Computed values

## wurtzite-derived Mg2PN3, (100) in-plane biaxial strain of +2%
DD-RSH-CAM results
computed energy band gap: 5.8 eV
expt.: unstrained Mg2PN3 (Cmc21): band gap = 5.3 eV (powder, N K-edge X-ray emission and absorption spectroscopy)

## Cd5ZnSe4Te2 (P3m1)
SCAN0 results
computed energy band gap: 1.7 eV

## Y4ScAlN6 (C2/m)
HSE06 hybrid DFT results
computed energy band gap: 1.3 eV

## Ag2CdGeCl6 (R3), fixed Ag2PbGeCl6 cell
HSE06 hybrid DFT results
computed energy band gap: 3.7 eV

## ordered Ba2Sb0.5P0.5 (Cmcm)
DFT (PBEsol) results
computed energy band gap: 0.0 eV

## V6RuMo (P4/mmm)
HSE06 hybrid DFT results
computed energy band gap: 0.0 eV

## B2NP (Pmn21)
HSEsol results
computed energy band gap: 0.9 eV

## Al6As5Sb (P-4m2)
DFT (PBEsol) results
computed energy band gap: 1.0 eV

## TiAu5 (Cmmm), under an applied pressure of 5 GPa
HSEsol results
computed energy band gap: 0.0 eV

## Tl2ICl (Amm2), +0.5% biaxial strain in the (001) plane
r2SCAN+rVV10 results
computed energy band gap: 2.0 eV

## N (C2221), under an applied pressure of 2 GPa
DD-RSH-CAM results
computed energy band gap: 14.1 eV
expt.: N2 (Pa-3): optical gap = 8.5 eV (film, 6 K, VUV absorption)

## CsSrCO3F (P-6m2), -0.75% biaxial strain in the (11-20) plane
DD-RSH-CAM results
computed energy band gap: 9.1 eV

## B3N2P (Imm2)
HSE12s results
computed energy band gap: 1.6 eV

## TiTa2Pt (Ama2)
HISS results
computed energy band gap: 0.0 eV

## PbO (Pnma), under an applied pressure of 3 GPa
DD-r2SCANH+SOC results
computed energy band gap: 2.5 eV
expt.: PbO (litharge (α, tetragonal), P4/nmm) at ambient pressure: band gap = 1.9 eV

## TiAlN2 (I41/amd)
HSE06 hybrid DFT results
computed energy band gap: 0.0 eV

## ScY3Ag2 (P4/mmm)
DFT (PBEsol) results
computed energy band gap: 0.0 eV

## Pd4GeSi (P4/mmm)
PBEsol+DMFT results
computed energy band gap: 0.0 eV

## In3SeS (P2/m)
vdW-DF-cx results
computed energy band gap: 0.0 eV

## Sc6GaN7 (R-3)
evGW0@r2SCAN results
computed energy band gap: 1.4 eV

## InAlGa2P4 (Pmm2)
HSE06 hybrid DFT results
computed energy band gap: 2.2 eV

## Zr3S4Se2 (P3m1)
SOGGA11 results
computed energy band gap: 0.7 eV

## Cu2MgSiTe4 (I-4)
HSE06 hybrid DFT results
computed energy band gap: 1.5 eV

## In2Ga3P4Sb (R3m), (0001) in-plane biaxial strain of -1.6%
r2SCAN+D3(BJ)-ATM results
remark: doubtful: so small a gap may close between the k-points
computed energy band gap: 0.0 eV